{"formula": "HfZr3O8", "sg": "P-42m", "xc": "TASK", "m_e* [m₀]": 0.91}
{"formula": "La₂ScFeO₆", "sg": "P4/mmm, #123", "case": "P = 6 GPa", "xc": "LDA", "magnetic moment [μ_B/atom]": 0.22}
{"formula": "clinocervantite (SbO₂)", "expt.": "SbO2 (Pna21): band gap = 3.26 eV (powder, UV-vis absorption at room temperature)", "xc": "PBEsol+D3(BJ)", "calculated VBM–CBM gap [eV]": 1.96}
{"formula": "TaMoS₂Se₂", "sg": "P3m1, #156", "case": "P = 6 GPa", "xc": "PBE+D3(BJ)", "total density of states (TDOS) at E_F [states/eV per atom]": 0.523}
{"formula": "LiCuTi₄S₈", "sg": "F4̄3m, #216", "case": "uniaxial strain ε = +1% along [111]", "xc": "PBE", "length of lattice vector a [Å]": 10.09, "crystal density [g/cm³]": 3.350, "mean NN distance [Å]": 2.339, "distance from copper to the closest atom in its first coordination shell [Å]": 2.274, "longest Cu bond length in the first coordination shell [Å]": 2.279, "average strain perpendicular to the loading direction [%]": -0.305}
{"formula": "GaAlP2", "sg": "Pmn21", "case": "+3% biaxial strain in the (001) plane, other dimensions held", "xc": "PBEsol", "elastic strain energy [meV per atom]": 20.31, "avg. in-plane stress (+ = tension) [GPa]": 5.134}
{"formula": "PdPtTe₂", "sg": "Pmmm, #47", "case": "+3% [001] uniaxial strain, lateral dimensions fixed", "xc": "PBEsol", "DOS within ~0.2 eV of E_F [states/eV per atom]": 0.243, "avg. Fermi velocity v_F [10⁵ m/s]": 4.365, "elastic strain energy [meV per atom]": 11.75, "uniaxial stress (+ tensile, − compressive) [GPa]": 4.849}
{"formula": "rock-salt GeTe", "expt.": "volume = 26.81 Å³/atom (diffraction)", "xc": "BLYP", "average volume per atom [Å3/atom]": 29.7}
{"formula": "ordered Hf₀.₂₅Ti₀.₇₅O₂", "sg": "Pmmm, #47", "case": "+1.6% [010] uniaxial strain, lateral dimensions fixed", "xc": "PBE", "calculated E_g (direct) [eV]": 1.795}
{"formula": "LiBiO₃", "sg": "R3̄c, #167", "xc": "PBE", "enthalpy of formation [eV atom⁻¹]": -1.21}
{"formula": "Sc₅Al₂N₇", "sg": "C2/m, #12", "xc": "WC", "m_e* [m₀]": 0.28}
{"formula": "GaAl₂BN₄", "sg": "Pm, #6", "xc": "PBE", "average volume per atom [Å3/atom]": 9.6}
{"formula": "ordered Sn₀.₅Si₀.₅O₂", "sg": "P2, #3", "case": "uniaxial strain ε = +3% along [100]", "xc": "PBEsol", "elastic strain energy [meV per atom]": 2.600, "uniaxial stress (+ tensile, − compressive) [GPa]": 2.054}
{"formula": "Nb₄CS₃", "sg": "P3m1, #156", "xc": "PET-MAD-S 1.6 (machine-learned potential)", "lowest zone-center optical phonon frequency (negative if imaginary) [cm^-1]": 46.13}
{"formula": "rutile TiO2", "sg": "P42/mnm", "case": "+1.5% uniaxial strain along [001], other dimensions held", "expt.": "unstrained TiO2 (rutile, P42/mnm): band gap = 3.0 eV (direct)", "xc": "r2SCAN", "calculated VBM–CBM gap [eV]": 2.19}
{"formula": "Pb₂TiSnO₆", "sg": "Pmm2, #25", "xc": "SevenNet-l3i5 (machine-learned potential)", "remark": "without LO-TO splitting", "ω_max(Γ) [cm^-1]": 669}
{"formula": "AuAg₂In", "sg": "Fm3̄m, #225", "case": "P = 12 GPa", "xc": "WC", "DOS within ~0.2 eV of E_F [states/eV per atom]": 0.241, "avg. Fermi velocity v_F [10⁵ m/s]": 14.47}
{"formula": "β-LiGaO₂", "case": "uniaxial strain ε = -0.5% along [010]", "expt.": "unstrained LiGaO2 (Pna21): volume = 10.75 Å³/atom (diffraction)", "xc": "PBEsol", "average volume per atom [Å3/atom]": 10.8}
{"formula": "HfW", "sg": "P4/mmm, #123", "case": "keeping the TiW lattice", "xc": "PBEsol", "DOS within ~0.2 eV of E_F [states/eV per atom]": 0.858, "avg. Fermi velocity v_F [10⁵ m/s]": 5.748}
{"formula": "CSi₇", "sg": "Pm, #6", "case": "uniaxial strain ε = -1.5% along [100]", "xc": "r2SCAN", "longest C bond length in the first coordination shell [Å]": 2.092, "average strain perpendicular to the loading direction [%]": 0.207}
{"formula": "KF", "sg": "Fm3̄m, #225", "expt.": "highest zone-centre phonon = 185.8 cm⁻¹", "xc": "r2SCAN", "remark": "without LO-TO splitting", "ω_max(Γ) [cm^-1]": 198}
{"formula": "BaPdF₄", "sg": "I4/mcm, #140", "case": "ε_biax = -0.75% in the (110) plane", "xc": "PBE", "calculated VBM–CBM gap [eV]": 1.32}
{"formula": "Ca₃In₂As₄", "sg": "Pnnm, #58", "expt.": "a = 6.595 Å (crystal structure determination, on the paper's own axes); Ca3In2As4 (orthorhombic): density = 4.69 g/cm³ (calculated from X-ray cell)", "xc": "PBEsol", "length of lattice vector a [Å]": 6.517, "lattice parameter b [Å]": 16.04, "length of lattice vector c [Å]": 4.326, "crystal density [g/cm³]": 4.771, "mean NN distance [Å]": 2.755}
{"formula": "TaNbCN", "sg": "P4/mmm, #123", "xc": "PBE", "lowest zone-center optical phonon frequency (negative if imaginary) [cm^-1]": 119.4}